DFT results

NbAl12 (Im-3) / r2SCAN / compression modulus 82 GPa
Cr4AlNiS8 (No. 216) / r2SCAN / compression modulus 95 GPa
DyOs2 (P63/mmc) / r2SCAN / compression modulus 228 GPa
Zn5CuRh4 (No. 123) / r2SCAN / compression modulus 179 GPa
Gd2Cu2O2SeS (P4mm) / r2SCAN / compression modulus 93 GPa
TlKO (No. 12) / r2SCAN / compression modulus 25 GPa
Bi4O7 (No. 2) / r2SCAN / compression modulus 79 GPa [experimental value: bulk modulus 101 GPa (synchrotron powder XRD in a diamond anvil cell)]
CrAl19O30 (No. 1) / r2SCAN+U / compression modulus 255 GPa
Ga4Au3PdCa2 (No. 115) / r2SCAN / compression modulus 87 GPa
La4Ba3O9 (No. 146) / r2SCAN / compression modulus 94 GPa
SrSiF6 (R-3) / r2SCAN / compression modulus 14 GPa
In3Y2Ba (No. 123) / r2SCAN / compression modulus 46 GPa
In4Mg (No. 87) / r2SCAN / compression modulus 44 GPa
La2CaF8 (No. 12) / r2SCAN / compression modulus 88 GPa
Al3Ir2RhHf3 (No. 189) / r2SCAN / compression modulus 178 GPa
ZnIr5W4 (No. 123) / r2SCAN / compression modulus 319 GPa
In2Sr8Ba (No. 12) / r2SCAN / compression modulus 14 GPa
ScCuSe2 (No. 12) / r2SCAN / compression modulus 62 GPa
GaLa4C (No. 36) / r2SCAN / compression modulus 39 GPa
In5Nb2 (No. 127) / r2SCAN / compression modulus 100 GPa
IrFeAs4 (No. 10) / r2SCAN / compression modulus 147 GPa
LaSb3Se6 (No. 11) / r2SCAN+rVV10 / compression modulus 31 GPa
Co3CrSc2 (No. 194) / r2SCAN / compression modulus 111 GPa
Ga3Ni4MgY2 (No. 115) / r2SCAN / compression modulus 106 GPa
SnGaBa2As (No. 11) / r2SCAN+rVV10 / compression modulus 31 GPa
Au4CaAs2 (No. 166) / r2SCAN / compression modulus 75 GPa
AuTeI (No. 14) / r2SCAN+rVV10 / compression modulus 20 GPa
Ir4AgS8 (No. 12) / r2SCAN / compression modulus 120 GPa
RuMg2La4Sr2O12 (No. 139) / r2SCAN / compression modulus 146 GPa
Ti4SnC2Te (P-6m2) / r2SCAN / compression modulus 143 GPa
La3Rh3Zn (Cmcm) / r2SCAN / compression modulus 86 GPa
BaY2Te4 (Pnma) / r2SCAN+rVV10 / compression modulus 44 GPa